Calculated properties

Calculations on ordered Nb0.5Ta0.5S0.5Te1.5 [P3m1, trigonal] with r2SCAN+rVV10 yield a density of states within about 0.2 eV of the Fermi energy of 0.971 states/eV per atom.
With EAM (force field), we obtain for δ-Ni2Al3 a lowest optical-branch frequency at the BZ center (negative for an imaginary mode) of 110.0 cm^-1.
With DFT-PBEsol, we obtain for melilite-type Ba2CoSi2O7 an average volume per atom of 15.2 Å³ per atom. When Ba2CoSi2O7 (P-421m) is measured, the volume is 14.85 Å³/atom (293 K, diffraction).
Calculations on ordered Mg0.5Zn0.5SnO3 [R3, rhombohedral] ((0001)-plane biaxial strain: -2.4%) with PBE+D3(BJ) yield an average volume per atom of 11.4 Å³ per atom.